{"formula": "intermetallic Mn₂FeSn", "sg": "P4/mmm", "xc": "DFT (r2SCAN)", "net spin moment [μB per atom]": 2.50, "measured": "Mn2FeSn (alloy, P63/mmc): saturation moment per atom 1.045 μB (5 K, neutron powder diffraction)"}